Volume: calculated and measured

olivine Cd2GeO4. Calculations give 13.79 Å³/atom with PBE0, 13.66 Å³/atom with DFT (PBEsol), 14.32 Å³/atom with DFT (PBE), 13.17 Å³/atom with DFT-LDA and 13.81 Å³/atom with HSE06 hybrid DFT. In the lab it is 13.54 Å³/atom (diffraction).

C4H8CuF2N2O2 (P21/c). Calculations give 8.95 Å³/atom with r2SCAN+rVV10. Measurements give 9.68 Å³/atom (150 K, diffraction), 9.85 Å³/atom (298 K, diffraction) and 9.61 Å³/atom (20 K, diffraction).

Dy4Si2O7S3 (I41/amd). Calculations give 14.42 Å³/atom with r2SCAN meta-GGA. Measurements give 14.56 Å³/atom (diffraction).

Gd2Zn17 (R-3m). Calculations give 15.56 Å³/atom with r2SCAN meta-GGA, 16.27 Å³/atom with SevenNet-0 (machine-learned potential) and 16.27 Å³/atom with DFT (PBE). In the lab it is 16.19 Å³/atom (diffraction).

C8H2Br4S2 (C2/c). Calculations give 17.29 Å³/atom with r2SCAN+rVV10. Experiment gives 18.15 Å³/atom (293 K, diffraction).

RbAlF4 (P4/mbm). Calculations give 13.76 Å³/atom with DFT (PBEsol), 12.92 Å³/atom with DFT-LDA, 14.64 Å³/atom with DFT (PBE), 13.68 Å³/atom with r2SCAN meta-GGA and 13.41 Å³/atom with r2SCAN+rVV10. Measurements give 13.84 Å³/atom (diffraction).

C5H6F6O2 (P1). Calculations give 9.03 Å³/atom with r2SCAN+rVV10. Measurements give 10.01 Å³/atom (283 K, diffraction), 9.79 Å³/atom (173 K, diffraction), 9.93 Å³/atom (283 K, diffraction) and 9.68 Å³/atom (173 K, diffraction).

C4H8AgNO2S (P212121). Calculations give 9.4 Å³/atom with r2SCAN+rVV10. Measurements give 9.73 Å³/atom (90 K, diffraction).

Cs2NaBiF6 (Fm-3m). Calculations give 19.34 Å³/atom with optB88-vdW, 20.22 Å³/atom with CHGNet 0.3.0 (machine-learned potential), 19.11 Å³/atom with r2SCAN meta-GGA and 17.78 Å³/atom with DFT-LDA. Experiment gives 19.40 Å³/atom (diffraction).

Ga(NH3)F3 (Aem2). Calculations give 8.979 Å³/atom with DFT (PBEsol), 8.743 Å³/atom with PBEsol+D3(BJ), 8.945 Å³/atom with r2SCAN meta-GGA, 8.79 Å³/atom with r2SCAN+rVV10 and 9.505 Å³/atom with SevenNet-l3i5 (machine-learned potential). Measurements give 9.14 Å³/atom (diffraction).

Sc2CrRh5B2 (P4/mbm). Calculations give 13.43 Å³/atom with DFT (PBE) and 13.28 Å³/atom with r2SCAN meta-GGA. Experiment gives 13.33 Å³/atom (diffraction).

Ti5Ga4 (P63/mcm). Calculations give 16.17 Å³/atom with DFT (PBE), 16.07 Å³/atom with MACE-MPA-0 (machine-learned potential), 15.86 Å³/atom with PET-MAD-S 1.6 (machine-learned potential), 15.54 Å³/atom with DFT (PBEsol) and 16 Å³/atom with r2SCAN meta-GGA. Measurements give 16.21 Å³/atom (diffraction).

C6H7N3OS (P-1). Calculations give 9.27 Å³/atom with r2SCAN+rVV10. Experiment gives 9.78 Å³/atom (123 K, diffraction).

KHC3O2 (P21/c). Calculations give 12.77 Å³/atom with r2SCAN meta-GGA. In the lab it is 12.80 Å³/atom (293 K, diffraction).

CuCo2S4 (Fd-3m). Calculations give 14.08 Å³/atom with DFT-LDA, 14.5 Å³/atom with DFT (PBEsol), 15.22 Å³/atom with SevenNet-0 (machine-learned potential), 15.21 Å³/atom with DFT (PBE) and 14.96 Å³/atom with r2SCAN meta-GGA. Measurements give 15.14 Å³/atom (diffraction).

delta-Y2S3 (P21/m). Calculations give 23.88 Å³/atom with r2SCANh, 23.74 Å³/atom with HSE06 hybrid DFT, 25.4 Å³/atom with vdW-DF2, 23.03 Å³/atom with DFT (PBEsol) and 22.43 Å³/atom with DFT-LDA. In the lab it is 23.57 Å³/atom (293 K, diffraction).